Simulation summary

The (100) surface plane of orthorhombic C1 N1 Ti3 V1 in #44 (thickness t = 6.1 Å) was studied in DFT-PBE, where its surface energy γ equals 2.0 J/m². Within HSEsol, a neutral Sb vacancy in AlSb in F-43m (32-atom cell) is found to have a computed energy gap between occupied and unoccupied states of 0.000 eV. Within DFT-PBEsol, the (110) surface plane of tetragonal Ga1 Sn1 Te2 in #123 (thickness t = 12.2 Å) is found to have a work function of 4.5 eV. Within EAM (force field), hexagonal Al1 Ni1 in #191 is found to have a V/N of 14 Å³/atom. As measured, Al1 Ni1 (Pm-3m) has a volume of 11.96 Å³/atom (diffraction). Within DFT-PBE, a lead-on-lithium substitution (PbLi) in monoclinic Ag2 Li1 Na1 O2 in #15 (substitution level 1/4) is found to have a substitution energy E$_{sub}$ of 2.6 eV. Within DFT-PBE, the (100) surface plane of orthorhombic As3 Ga2 In1 in #44 (thickness t = 10.2 Å) is found to have an ionisation energy of 4.9 eV. Neutral interstitial aluminum (Al$_{\mathrm{i}}$) in cubic Al12 Nb1 in #204 (26-atom supercell) was studied in optB88-vdW, where its electronic DOS in a window of about ±0.4 eV centered on the Fermi energy equals 0.371 states/eV per atom. A neutral nickel antisite on the tellurium site (NiTe) in rhombohedral Co1 Ni2 O6 Te1 in #146 (40-atom simulation cell, with respect to the elemental phases) was studied in DFT-PBE (remark: doubtful), where its defect formation enthalpy ΔH$_f$ equals 0.0 eV. Within DFT (LDA), the (11-20) surface of AuCuSn2 in P312 (3.7 Å film) is found to have an electronic DOS in a window of about ±0.2 eV centered on the Fermi energy of 0.448 states/eV per atom. B substituting for C in MgC2 in I4/mmm (1 in 16) was studied in DFT-PBE, where its cell spin magnetic moment equals 1 μB and its largest on-site spin moment equals 0.320 μB. A neutral oxygen-site vacancy (VO) (next to 2 Hf) in tetragonal ordered Hf$_{0.5}$Zr$_{0.5}$O$_2$ in #115 (24-atom supercell) was studied in HSE06@PBE, where its computed largest eigenvalue gap in the neighborhood of the Fermi level equals 3.664 eV and its computed energy gap between occupied and unoccupied states equals 2.173 eV. The (10-10) surface plane of hcp Ni in #194 (thickness t = 6.4 Å) was studied in DFT-PBEsol, where its surface energy γ equals 2.4 J/m². When Ni (Fm-3m) is measured, the mean surface energy is 2.3 J/m². tetragonal Al2 Cu1 Ni1 in #123 was studied in DFT (LDA), where its electronic DOS in a window of about ±0.4 eV centered on the Fermi energy equals 0.231 states/eV per atom. A nitrogen-on-oxygen substitution (NO) (site 1 of 3) in monoclinic Ge1 O6 Si2 in #5 (4.17% N doping) was studied in DFT-PBE, where its lattice parameter a equals 8.819 angstrom, its unit-cell edge length b equals 5.015 angstrom, its c-axis lattice parameter equals 5.580 angstrom, its average distance from the impurity site to the 2 nearest atoms equals 1.780 angstrom and its atomic volume change ΔΩ/Ω$_0$ equals 0.581 %. Within DFT-HSE06, a neutral copper antisite on the indium site (CuIn) in trigonal Cu1 In1 Se2 in #156 (36-atom supercell) is found to have a cell spin magnetic moment of 0.000 μB and a largest on-site spin moment of 0.072 μB. The (11-20) surface of CoCu in P-6m2 (4.9 Å film) was studied in DFT-PBE (remark: doubtful: it includes the strain energy of another functional's geometry), where its surface energy γ equals 2.4 J/m². A zirconium-on-tantalum substitution (ZrTa) in trigonal Se4 Sn1 Ta1 in #164 (substitution level 1/4) was studied in PET-OMAD-S (machine-learned potential) (remark: doubtful: it includes the strain energy of another functional's geometry), where its substitution energy E$_{sub}$ equals -1.9 eV. The (001) surface plane of orthorhombic C3 Ta2 V1 in #71 (thickness t = 4.7 Å) was studied in DFT-r2SCAN (remark: doubtful: it includes the strain energy of another functional's geometry), where its surface energy γ equals 3.7 J/m². Within vdW-DF-cx, monoclinic ordered Sn$_{0.5}$Ge$_{0.5}$Se$_2$ in #10 is found to have a V/N of 25 Å³/atom. Within rev-vdW-DF2, a free-standing 2D crystal of alpha-PbO (2 layers thick) is found to have an electron affinity χ of 2.5 eV. Within DFT-HSE06, GeO2 in P43212 is found to have a computed VBM–CBM gap of 5.1 eV. In experiments on GeO2 (amorphous), the optical gap is 5.6 eV (absorption edge, fused glass). Within DFT-PBE, a neutral hafnium-site vacancy (VHf) (site 5 of 5) in hexagonal ordered Hf$_{0.9}$Zr$_{0.1}$ in #187 (40-atom supercell) is found to have an electronic DOS in a window of about ±0.4 eV centered on the Fermi energy of 0.938 states/eV per atom. Within DFT-PBEsol, Zn substituting for Fe (12-fold site) in Fe2As in P4/nmm (1 in 16) is found to have a lattice parameter a of 3.551 angstrom, a c-axis lattice parameter of 5.845 angstrom, an average distance from the impurity site to the 12 nearest atoms of 2.529 angstrom and an atomic volume change ΔΩ/Ω$_0$ of 0.026 %. trigonal ordered Si$_{0.25}$Ge$_{0.75}$O$_2$ in #143 was studied in WC (remark: doubtful: it includes the strain energy of another functional's geometry), where its mixing enthalpy with respect to P6322 SiO$_2$ and P6322 GeO$_2$ equals 6.793 meV per atom.